Simulation summary

| Formula | Space group | Case | Functional | Remark | Result | experimental value |
|---|---|---|---|---|---|---|
| Cd4PdSr | #187 | at the lattice parameters of SrPdAg4 | DFT (PBEsol) | - | ρ(300 K) 14.3 micro-ohm cm | - |
| Zn7HgS6Te2 | #156 | +2% (0001) biaxial strain | DFT (LDA) | doubtful: the gap is so narrow that the bands may be crossed or inverted | calculated minimum direct band gap 0.030 eV | - |
| Ga3AlCO4 | #9 | - | DFT (r2SCAN) | - | E_f -1.77 eV atom⁻¹ | - |
| MoV2O8 | #35 | uniaxial strain ∥ [100]: +2% | DFT (r2SCAN) | - | calculated E_gap 1.19 eV | - |
| Zr2TiHfS2Se6 | #1 | - | rVV10 | doubtful: the gap is so narrow that the bands may be inverted | conduction-band effective mass 0.61 m_e | - |
| ZrCaGeO5 | #15 | +1.6% (001) biaxial strain | CHGNet 0.3.0 (machine-learned potential) | - | atomic volume 14.3 Å^3/atom | - |
| Sn6VTa5 | #12 | - | GAM | - | average DOS within approximately ±0.4 eV of the Fermi level 0.605 states/eV per atom | - |
| monoclinic Cu2SiS3 | Cc | -1.5% biaxial strain in the (001) plane | B3LYP | - | calculated minimum direct band gap 2.791 eV | unstrained Cu2SiS3 (Cc): band gap = 2.56 eV (powder) |
| BiCa2NaO | #123 | - | DFT (PBEsol) | - | Debye temperature ΘD from the average sound velocity 341.5 K | - |
| gamma′-Ni3Al | Pm-3m | +2.4% biaxial strain in the (110) plane | hybrid DFT (HSE06) | - | calculated E_gap 0.00 eV | unstrained Ni3Al (Cu3Au type, Pm-3m): band gap = 0 eV (a metal, no gap) |
| Co2NiGe2 | #156 | - | HSE03 | - | calculated E_gap 0.00 eV | - |
| PbIn3 | #221 | - | DFT (r2SCAN) | - | atomic volume 28.0 Å^3/atom | - |